Ru2GeHf (space group P4/mmm) / PBE / average volume per atom: 15.5 Å3/atom
A15 SnV3 / LDA / average volume per atom: 14.3 Å3/atom; vs observed: volume = 15.39 Å³/atom (diffraction)
CsCl-type AgMg, biaxial ε∥ = +1.5%, (001) plane / r²SCAN (remark: doubtful: the k-mesh, or the interpolation on it, may be too coarse) / average volume per atom: 18.2 Å3/atom; vs observed: unstrained AgMg (Pm-3m): volume = 16.85 Å³/atom (diffraction)
ε-FeSi (space group P213), at 12 GPa / PBEsol / longitudinal wave velocity of the polycrystalline aggregate: 8.809 km s⁻¹ / polycrystalline transverse sound velocity: 5.069 km s⁻¹ / Debye characteristic temperature from elastic data: 772.3 K; vs observed: FeSi (ε, P213) at ambient pressure: Debye temperature = 494 K (powder, 300 to 850 K, from temperature dependence of Mössbauer absorption area, Mössbauer f-factor)
anatase TiO2 (space group I41/amd), +3% biaxial strain in the (110) plane / PBEsol / lattice constant a: 3.770 Å / c-axis lattice parameter: 9.851 Å / crystallographic density Dx: 3.796 g/cm³ / ⟨dNN⟩: 1.939 Å / min. O–1NN distance: 1.939 Å / longest O bond length in the first coordination shell: 2.008 Å; vs observed: unstrained TiO2 (anatase, I41/amd): a = 3.78, c = 9.51 Å (300 K), density = 3.9 g/cm³ (specific gravity)
T2-Al2MgC2 / PBEsol / hole effective mass (harmonic mean over directions): 0.615 m₀
rhombohedral GeTe / PBEsol / single-crystal elastic constant C33: 56.82 GPa / single-crystal elastic constant C44: 41.53 GPa / ν_VRH: 0.198 / longitudinal wave velocity of the polycrystalline aggregate: 3.740 km s⁻¹ / polycrystalline transverse sound velocity: 2.296 km s⁻¹ / Debye characteristic temperature from elastic data: 254.2 K; vs observed: Poisson's ratio = 0.27 (resonant ultrasound spectroscopy at room temperature), longitudinal speed of sound = 3.3 km/s (polycrystal, resonant ultrasound spectroscopy), transverse speed of sound = 1.8 km/s (polycrystal, resonant ultrasound spectroscopy), Debye temperature = 205 K (trigonal, distorted NaCl, calorimetric, three-dimensional Debye fit, 50 K to room temperature)
thallium cadmium chloride (Tl2CdCl4) (space group I4/mmm) / r²SCAN / crystallographic density Dx: 5.182 g/cm³ / ⟨dNN⟩: 2.732 Å / lattice constant a: 5.194 Å / c-axis lattice parameter: 15.75 Å / Tl-site bond length averaged over the 9 nearest neighbours: 3.498 Å
L12 InAg3 / LDA (remark: doubtful) / density of states within about 0.2 eV of the Fermi energy: 0.285 states/eV per atom
lithium fluoride (LiF) (space group Fm-3m), biaxial ε∥ = +1%, (111) plane / WC / average volume per atom: 8.5 Å3/atom; vs observed: unstrained LiF (Fm-3m): volume = 8.17 Å³/atom (diffraction)
Nb2CN (space group P4/mmm) / LDA / density of states within about 0.2 eV of the Fermi energy: 0.406 states/eV per atom / mean carrier speed at the Fermi energy: 8.472 10⁵ m/s / G_Hill: 198.5 GPa / Hill Young's modulus EH: 499.0 GPa / single-crystal elastic constant C11: 589.1 GPa / single-crystal elastic constant C12: 298.9 GPa
nickeline (NiAs) / PBE / average volume per atom: 14.5 Å3/atom; vs observed: volume = 14.07 Å³/atom (diffraction)
hexagonal close-packed La / r²SCAN (remark: doubtful) / density of states within about 0.2 eV of the Fermi energy: 1.784 states/eV per atom / mean carrier speed at the Fermi energy: 3.058 10⁵ m/s
zinc-blende InP (space group F-43m), -1.5% uniaxial strain along [001] / PBE+D3 / hole effective mass (harmonic mean over directions): 0.117 m₀ / E_strain: 0.940 meV/atom / uniaxial stress σ (positive in tension): -0.757 GPa; vs observed: unstrained InP (F-43m): hole mass = 0.64 m_e (density-of-states)
C (space group Fd-3m) / GW (G0W0 from PBE) / calculated VBM–CBM gap: 5.49 eV; vs observed: band gap = 5.4 eV (diamond, 300 K)
2H-SiC (space group P63mc), -2.4% uniaxial strain along [0001] / GFN1-xTB (tight binding) / average volume per atom: 11.1 Å3/atom; vs observed: unstrained SiC (P63mc): volume = 10.34 Å³/atom (diffraction)
half-Heusler RuNbSb (space group F-43m) / PBEsol / bulk modulus K: 186 GPa
Li-Ga compound LiGa3 (space group Pm-3m) / PBEsol / density of states within about 0.2 eV of the Fermi energy: 0.337 states/eV per atom / mean carrier speed at the Fermi energy: 12.66 10⁵ m/s / G_Hill: 23.44 GPa / Hill Young's modulus EH: 61.50 GPa / single-crystal elastic constant C11: 95.07 GPa / single-crystal elastic constant C12: 34.10 GPa
vanadium titanium carbide (VTiC) (space group R3m) / r²SCAN / density of states within about 0.2 eV of the Fermi energy: 0.828 states/eV per atom / mean carrier speed at the Fermi energy: 2.855 10⁵ m/s / isotropically averaged Drude plasma energy: 4.282 eV / ωp (basal plane): 4.087 eV / Drude plasma energy ħω_p along the c axis: 4.648 eV / ρ × λ (directional average): 9.144 10⁻¹⁶ Ω m²
potassium lithium telluride (KLiTe) (space group P4/nmm) / LDA / average volume per atom: 27.6 Å3/atom; vs observed: volume = 30.12 Å³/atom (diffraction)
L10 AlTi, +2% uniaxial deformation along [110], cell otherwise fixed / PBEsol / bulk resistivity at room temperature: 20.7 micro-ohm cm; vs observed: unstrained AlTi (phase not stated): resistivity = 48.5 μΩ cm (fused sample)
TaW (space group Pm-3m) / PBEsol / crystallographic density Dx: 18.32 g/cm³ / ⟨dNN⟩: 2.780 Å / mean bond length at the W site for 8-fold coordination: 2.780 Å / mean bond length at the Ta site for 8-fold coordination: 2.780 Å
tantalum silicide (Ta2Si) (space group I4/mcm), pressure: 4 GPa / WC / density of states within about 0.2 eV of the Fermi energy: 0.545 states/eV per atom
gallium aluminum nitride (Ga2AlN3) (space group I-4m2), in the In2AlN3 lattice / PBE / effective mass of electrons: 0.10 m₀